DFT results

| Compound | Space group | Case | Method | Result | experiment |
|---|---|---|---|---|---|
| Heusler TiCo₂Sn | Fm3̄m, No. 225 | - | DFT-PBEsol | a-axis length 6.005 Å; crystallographic density D_x 8.726 g/cm³; average nearest-neighbor distance 2.600 Å; average nearest-neighbor distance around Ti (CN = 8) 2.600 Å | a = 6.076 Å, density = 8.49 g/cm³ (AlCu2Mn type, X-ray density) |
| FePtNi₂ | P2/m, No. 10 | - | DFT-PBE | a-axis length 4.456 Å; cell length b 2.658 Å; c-axis length 4.496 Å; crystallographic density D_x 12.16 g/cm³; average nearest-neighbor distance 2.591 Å; angle between the a and c axes of the conventional cell 109.3 ° | - |
| Sb₂Se₂Te | - | 2D form, parallel-stacked bilayer, Se on top of Te | PBE+D3(BJ) | a-axis length 4.078 Å; average nearest-neighbor distance 2.904 Å; thickness t measured between outermost atomic centres 17.58 Å; center-to-center interlayer distance 10.59 Å | - |
| GeBiSbS4 | - | sheet, two layers, turned 180°, S over Ge | rev-vdW-DF2 | a-axis length 3.897 Å; average nearest-neighbor distance 2.679 Å; thickness t measured between outermost atomic centres 22.93 Å; center-to-center interlayer distance 12.86 Å | - |
| SnBiSbTe₄ | - | 2D form, untwisted bilayer, Te over a subsurface Te site of the other layer | rev-vdW-DF2 | a-axis length 4.389 Å; average nearest-neighbor distance 3.098 Å; thickness t measured between outermost atomic centres 25.17 Å; center-to-center interlayer distance 13.96 Å | - |
| SnS2 | - | sheet, two layers, parallel, S over a deeper S | PBE+D3(BJ) | a-axis length 3.665 Å; average nearest-neighbor distance 2.583 Å; thickness t measured between outermost atomic centres 8.771 Å; center-to-center interlayer distance 5.807 Å | - |
| GeC | - | sheet, two layers, turned 180°, C over C | rev-vdW-DF2 | a-axis length 3.231 Å; average nearest-neighbor distance 1.865 Å; thickness t measured between outermost atomic centres 4.080 Å; center-to-center interlayer distance 4.074 Å | - |
| HfSTe | - | 2D form, bilayer, 180° twist, Te on top of Hf | PBE+D3(BJ) | a-axis length 3.753 Å; average nearest-neighbor distance 2.653 Å; thickness t measured between outermost atomic centres 9.577 Å; center-to-center interlayer distance 6.350 Å | - |
| CaH₂ | Fm3̄m, No. 225 | - | DFT-PBEsol | a-axis length 5.363 Å; crystallographic density D_x 1.812 g/cm³; average nearest-neighbor distance 2.322 Å; average nearest-neighbor distance around Ca (CN = 8) 2.322 Å | CaH2 (orthorhombic, Pnma): density = 1.9 g/cm³ (calculated from unit cell) |
| MgCl₂ | - | 2D form, parallel bilayer, Cl-on-Cl stacking | PBE+D3(BJ) | a-axis length 3.622 Å; average nearest-neighbor distance 2.506 Å; thickness t measured between outermost atomic centres 9.164 Å; center-to-center interlayer distance 6.399 Å | - |
| PtPdGe₂ | Pmc2₁, No. 26 | - | DFT-PBE | a-axis length 3.697 Å; cell length b 6.248 Å; c-axis length 5.801 Å; crystallographic density D_x 11.07 g/cm³; average nearest-neighbor distance 2.514 Å; average nearest-neighbor distance around Pd (CN = 10) 2.767 Å | - |
| TaS2 | - | sheet, two layers, turned 180°, S over S | PBE+D3(BJ) | a-axis length 3.307 Å; average nearest-neighbor distance 2.469 Å; thickness t measured between outermost atomic centres 9.627 Å; center-to-center interlayer distance 6.488 Å | - |
| GeGaSbTe₄ | - | 2D form, bilayer, 180° twist, Te on top of Ga | rVV10 | a-axis length 4.155 Å; average nearest-neighbor distance 2.910 Å; thickness t measured between outermost atomic centres 25.28 Å; center-to-center interlayer distance 14.16 Å | - |
| TiSe2 | - | sheet, two layers, turned 180°, Se over Se | PBE+D3(BJ) | a-axis length 3.478 Å; average nearest-neighbor distance 2.544 Å; thickness t measured between outermost atomic centres 9.672 Å; center-to-center interlayer distance 6.536 Å | - |
| PtS2 | - | sheet, two layers, parallel, S over Pt | PBE+D3(BJ) | a-axis length 3.537 Å; average nearest-neighbor distance 2.388 Å; thickness t measured between outermost atomic centres 7.850 Å; center-to-center interlayer distance 5.369 Å | - |
| orthorhombic SiS2 | Ibam | - | r2SCAN+D3(BJ) | a-axis length 5.495 Å; cell length b 9.607 Å; c-axis length 5.517 Å; crystallographic density D_x 2.103 g/cm³; average nearest-neighbor distance 2.131 Å; average nearest-neighbor distance around Si (CN = 4) 2.131 Å | a = 5.564 Å (structure determination, on the paper's own axes), density = 2.04 g/cm³ (orthorhombic) |
| TaNbCTe | Imm2, No. 44 | - | DFT-PBE | a-axis length 3.198 Å; cell length b 3.322 Å; c-axis length 12.49 Å; crystallographic density D_x 10.35 g/cm³; average nearest-neighbor distance 2.446 Å; average nearest-neighbor distance around Te (CN = 6) 2.835 Å | - |
| A-type Y₂O₃ | P3̄m1, No. 164 | - | DFT-PBEsol | a-axis length 3.630 Å; c-axis length 5.772 Å; crystallographic density D_x 5.693 g/cm³; average nearest-neighbor distance 2.253 Å; average nearest-neighbor distance around Y (CN = 7) 2.352 Å | Y2O3 (Ia-3): density = 5.01 g/cm³ (298 K) |
| Li₂SrTa₂O₇ | I4/mmm, No. 139 | - | DFT-PBE | a-axis length 3.977 Å; c-axis length 18.46 Å; crystallographic density D_x 6.543 g/cm³; average nearest-neighbor distance 2.050 Å; average nearest-neighbor distance around Ta (CN = 6) 1.999 Å | a = 3.95, c = 18.2 Å (diffraction) |
| ZrS₂ | - | 2D form, bilayer, 180° twist, S above subsurface S | PBE+D3(BJ) | a-axis length 3.643 Å; average nearest-neighbor distance 2.560 Å; thickness t measured between outermost atomic centres 8.743 Å; center-to-center interlayer distance 5.822 Å | - |
| IrO₂ | - | 2D form, parallel bilayer, O-on-O stacking | r2SCAN+D3(BJ) | a-axis length 3.125 Å; average nearest-neighbor distance 2.017 Å; thickness t measured between outermost atomic centres 6.476 Å; center-to-center interlayer distance 4.662 Å | - |
| ScTaO₄ | Cmmm, No. 65 | - | DFT-PBE | a-axis length 6.720 Å; cell length b 6.940 Å; c-axis length 3.137 Å; crystallographic density D_x 6.580 g/cm³; average nearest-neighbor distance 2.013 Å; average nearest-neighbor distance around Ta (CN = 6) 2.013 Å | - |
| BiSbSe₂Te | - | 2D form, parallel-stacked bilayer, Se on top of Bi | r2SCAN+D3(BJ) | a-axis length 4.159 Å; average nearest-neighbor distance 2.896 Å; thickness t measured between outermost atomic centres 17.37 Å; center-to-center interlayer distance 10.17 Å | - |
| FeB | Pnma, No. 62 | - | DFT-PBEsol | a-axis length 5.314 Å; cell length b 2.937 Å; c-axis length 3.953 Å; crystallographic density D_x 7.177 g/cm³; average nearest-neighbor distance 1.953 Å; average nearest-neighbor distance around Fe (CN = 7) 2.118 Å | a = 5.51, b = 2.95, c = 4.06 Å (powder, room-temperature XRD, on the paper's own axes), density = 6.7 g/cm³ (orthorhombic) |